First-principles data

Hf2Se3Te (Cm), two-dimensional (2D) nanosheet, 2-layer slab by vdW-DF-C09 (remark: doubtful) => vacuum work function 5.0 eV
BAs (Fmm2), two-dimensional (2D) nanosheet, 2-layer slab by HSE (remark: doubtful: the cell's symmetry or starting geometry may have kept it from a lower structure) => calculated direct band gap 1.019 eV; vs expt.: bulk BAs (F-43m): smallest direct gap 4.12 eV (298 K, ellipsometry)
LaSbOSe2 (P4/nmm), (100) surface plane, 4.1 Å thick film by GGA-PBE => surface formation energy 0.2 J m-2
Pd2SbHg (Fm-3m) by GGA-PBEsol => DOS within ~0.4 eV of E_F 0.342 states/eV per atom
SnZrS2Se2, two-dimensional (2D) nanosheet by GGA-PBEsol => vacuum work function 6.2 eV
ZrN, thin (10-10)-oriented layer, roughly 11 Å in thickness, outermost N sites occupied by C by GGA-PBEsol => DOS within ~0.2 eV of E_F 0.377 states/eV per atom
MoAlB MAB phase by r²SCAN => lattice parameter a 3.202 angstrom, lattice parameter b 13.98 angstrom, c-axis length 3.098 angstrom; vs expt.: a = 3.199, b = 13.922, c = 3.094 Å (single crystal, 293 K, single-crystal diffraction, on the paper's own axes)
Li3Al2, thin (10-11)-oriented layer, around 11 Å thick, {411} surface in the parent cubic setting, substitutional Cd on the outermost Li sites by PBE+D3 => DOS within ~0.2 eV of E_F 0.241 states/eV per atom
tetragonal LaNbO4, (001) surface plane, 14.7 Å thick film by GGA-PBE => ⟨d_NN⟩ 1.969 angstrom, separation of the film's two opposite outermost atomic planes 13.52 angstrom, minimum nearest-neighbour distance 1.832 angstrom
InTe (R3m) by revPBE+D3(BJ) (remark: doubtful: it includes the strain energy of another functional's geometry) => enthalpy of formation -0.2 eV/atom; vs expt.: InTe (I4/mcm): formation enthalpy -17.2 kcal/mol (298 K)
TaNbCN (P3m1), neutral Nb vacancy, 36-atom cell by GGA-PBEsol => DOS within ~0.4 eV of E_F 0.482 states/eV per atom
ScN, thin (110)-oriented layer, roughly 10 Å in thickness, outermost Sc sites occupied by Ta by revPBE => DOS within ~0.2 eV of E_F 0.473 states/eV per atom
BaPtSb (P-6m2), neutral Sb interstitial, 24-atom cell by r²SCAN => maximum host-atom displacement Δr_max 2.646 angstrom
Al2SeS (R3m), two-dimensional (2D) nanosheet, 1 monolayer by PBE+D3(BJ) => cleavage energy 0.3 J m-2
rutile SnO2 (P42/mnm), (001) surface plane, 9.7 Å thick film by revPBE+D3(BJ) => calculated bandgap energy 0.4 eV; vs expt.: SnO2 (P42/mnm): band gap 3.6 eV (n-type)
BaFe2PAs (I4mm) by r²SCAN => DOS within ~0.2 eV of E_F 0.546 states/eV per atom
Al4GeO8 (C2/m) by GGA-PBEsol => orientationally averaged effective hole mass (harmonic average) 3.972 mₑ, G_H 99.66 GPa, E_Hill 252.6 GPa, Poisson's ratio (Voigt–Reuss–Hill average) 0.267, polycrystalline longitudinal sound velocity 8.911 km/s
BiSbSeTe2 (R3m), two-dimensional (2D) nanosheet, 2-layer slab by HSE06@PBE (remark: doubtful) => ionization potential (IP) 4.9 eV
Li3InGa (R3m), (11-20) surface plane, 4.6 Å thick film by GGA-PBE => surface formation energy 0.6 J m-2
Ti4InC2Sb (P-6m2), neutral titanium monovacancy (V_Ti) (site 2 of 2), simulation box of 32 atoms by optB88-vdW => DOS within ~0.4 eV of E_F 0.566 states/eV per atom
NaLiAl2Si4O12 (C2) by GGA-PBE (remark: doubtful: it includes the strain energy of another functional's geometry) => energy relative to the composition-weighted average of NaAlSi2O6 and LiAlSi2O6 in their C2/c forms 5.565 meV/atom
In7P5As2 (R3m), Sn substituting for P (site 5 of 5), 20% Sn by SCAN => calculated energy separation between the highest filled and lowest empty states 0.000 eV
Ga4TeSe3 (P3m1), Bi substituting for Te, 1 in 4 by PBE+D3(BJ) (remark: doubtful: the moment doesn't fit the electron count, so bands are partly filled on this k-mesh) => calculated energy separation between the highest filled and lowest empty states 0.000 eV
Cd3HgTe4 (P-43m) by GGA-PBEsol => G_H 14.09 GPa, E_Hill 37.97 GPa, energy relative to the composition-weighted average of HgTe and CdTe in their F-43m forms 3.382 meV/atom, Poisson's ratio (Voigt–Reuss–Hill average) 0.348, polycrystalline longitudinal sound velocity 3.081 km/s, transverse wave speed c_T in a polycrystalline solid 1.489 km/s
PtSeTe (Cm) by rev-vdW-DF2 => DOS within ~0.4 eV of E_F 0.348 states/eV per atom
wurtzite ZnTe, (10-10) surface plane, 11.1 Å thick film by MACE-MPA-0+D3(BJ) (machine-learned potential) => surface formation energy 0.4 J m-2; vs expt.: ZnTe (F-43m): surface energy 0.56 J/m² ((110) face, fracture energy, fracture experiments)
WReO6 (P4/mmm), neutral tungsten-on-rhenium antisite defect (W_Re), simulation box of 32 atoms by GGA-PBE => mean radial displacement of the defect's first coordination shell (positive outward) 0.016 angstrom, maximum host-atom displacement Δr_max 0.023 angstrom
ZrTiW2N2 (Amm2) by PET-MAD-S 1.6 (machine-learned potential) => lowest zone-center optical phonon frequency (negative if imaginary) -67.23 cm^-1
Ge3Si7 (Cm), neutral interstitial copper atom (Cu_i), Si-rich limit, 30-atom supercell by LDA => ΔE_f 1.3 eV
B33 HfNi (Cmcm), (001) surface plane, 6.0 Å thick film by GGA-PBEsol => surface formation energy 2.3 J m-2
GeO2 (I41/amd), neutral oxygen monovacancy (V_O), Ge-rich limit, 30-atom supercell by PBE+D3(BJ) (remark: doubtful: it includes the strain energy of another functional's geometry) => ΔE_f 1.8 eV
Cd4Te3Se (P-43m), neutral cadmium self-interstitial (Cd_i), simulation box of 32 atoms by r²SCAN => calculated max. energy gap near E_F 0.961 eV, calculated energy separation between the highest filled and lowest empty states 0.000 eV